Calculated properties

Crystal	Symmetry	Case	Theory	Remark	Result	lab value
MgZnSe2	R-3m	-	WC	doubtful: the gap is so narrow that the bands may be inverted	hole mass (harmonic mean over directions) 0.560 m_e	-
w-AsB	-	-	PBE0	-	calculated smallest direct gap 3.756 eV	AsB (zinc blende, F-43m): smallest direct gap = 4.12 eV (300 K, spectroscopic ellipsometry)
ordered Hf0.5Zr0.25Ti0.25O2	Cm, no. 8	under biaxial strain of -2% in the (010) plane	PBEsol	-	hole mass (harmonic mean over directions) 2.549 m_e; energy relative to the unstrained cell 12.54 meV/atom; mean in-plane stress, positive in tension -7.603 GPa	-
FeKO9P3	R3, no. 146	-	PBE+U	-	lattice constant a 10.51 Å; lattice constant c 7.073 Å	-